First-principles data

formula, space group, system, theory, remark, result, experimental value
NbTaPdSe6, "Cm, monoclinic", "2D form, 1 layer thick", PBE+D3(BJ), -, ΔEf -0.56 eV per atom, -
B2 ThP, -, -, r²SCAN, -, incompressibility 110 GPa, ThP (Fm-3m): bulk modulus = 137 GPa (high-pressure X-ray diffraction)
ordered Ge0.4Si0.6, "C2/m, monoclinic", "(001) face, 10.6 Å film with H-terminated surfaces", HSE, -, IP 5.29 eV, -
rhombohedral GaF3, -, "(10-10) face, 7.2 Å thick film", GGA-PBEsol, doubtful, surface energy γ 0.84 J/m², -
Al5P3Sb2, I-4m2, "Zn substituting for Al (site 2 of 3), 4% Zn", GGA-PBEsol, -, cell parameter a 4.036 Å; cell length c 29.00 Å; avg. dopant–NN distance (4 neighbors) 2.399 Å; change in cell volume per atom -0.300 %, -
half-Heusler CoTiSb, -, "tellurium-for-antimony substitution, 1-in-8 replacement", GGA-PBEsol, -, calculated largest Eg near the Fermi energy 1.109 eV; calculated HOMO-LUMO gap 0.000 eV, -
Ti5ZrN6, "C2/m, monoclinic", -, PET-OMat-S (machine-learned potential), -, Hill shear modulus 146.7 GPa; isotropic Young's modulus in the Voigt–Reuss–Hill (VRH) scheme 369.8 GPa, -
ordered Sn0.5Ge0.5S0.5Te0.5, "R3m, rhombohedral", -, GGA-PBE, -, incompressibility 32 GPa, -
GaSb, -, "(100) film, about 11 Å thick, with Bi for the outermost Sb", vdW-DF-cx, -, work function Φ 3.80 eV, -
PdPtSe4, "P2_1/c, monoclinic", "(001) face, 5.9 Å thick film", HSE06@PBE, -, IP 5.78 eV, -
WTe2, "Pmn2_1, orthorhombic", -, PBE+D3(BJ), -, average volume per atom 24.7 Å³ per atom, -
W2SeTe3, Pm, "sheet, 3 layers", PBE+D3(BJ), doubtful, work function Φ 4.38 eV, -
ordered Cd0.75Zn0.25Te0.5S0.5, "Cmm2, orthorhombic", -, r²SCAN, -, average volume per atom 28.2 Å³ per atom, -
SnSSe, P3m1, "sheet, 3 layers", HSE03, doubtful, electron affinity χ 5.11 eV, -
MgZnAl4O8, F-43m, "neutral O vacancy (next to 3 Al and 1 Zn), 28-atom cell", HSE06@PBE, -, calculated largest Eg near the Fermi energy 3.667 eV; calculated HOMO-LUMO gap 3.667 eV, -
ordered Mg0.5Zn0.5O, "P3m1, trigonal", -, GGA-PBE, -, average volume per atom 12.2 Å³ per atom, -
ordered GaTe0.5Se0.5, "R3m, rhombohedral", "2D form, 2-layer", HSE, -, calculated minimum direct energy gap 1.698 eV, "GaTe0.5Se0.5 (alloy, monoclinic, C2/m): band gap = 1.8 eV (nanostructure, photoluminescence)"
TiHfN, "Pmn2_1, orthorhombic", "(100) face, 7.8 Å thick film", GGA-PBE, -, electronic DOS in a window of about ±0.2 eV centered on the Fermi energy 0.830 states/eV per atom, -
Ir4CuFeSe8, "F-43m, cubic", "neutral selenium vacancy (next to 1 Cu and 3 Ir), 28-atom supercell, referenced to the pure elements", LDA, not the ground state; doubtful: it includes the strain energy of another functional's geometry, E_f 3.84 eV, -
Sn5SiGe6, "P3m1, trigonal", -, PET-OMat-S (machine-learned potential), -, ΔEf 0.06 eV per atom, -
CrB4, Immm, "(110) surface, 9.7 Å film", r²SCAN, doubtful: it includes the strain energy of another functional's geometry, surface energy γ 2.45 J/m², -
FeSbO4, "I4_1md, tetragonal", "(110) face, 7.1 Å thick film", GGA-PBE, -, surface energy γ 0.75 J/m², -
ordered In0.75Ga0.25P, "Amm2, orthorhombic", -, GGA-PBEsol, -, calculated largest Eg near the Fermi energy 0.543 eV; calculated HOMO-LUMO gap 0.543 eV, "In0.75Ga0.25P (P63mc): band gap = 1.6 eV (nanostructure, 10 K, photoluminescence assigned to band-to-band emission)"
ordered HfS0.5Se0.5Te, "P3m1, trigonal", "neutral interstitial fluorine, 24-atom supercell, referenced to the pure elements", PET-MAD-S 1.6 (machine-learned potential), doubtful: it includes the strain energy of another functional's geometry, E_f -2.50 eV, -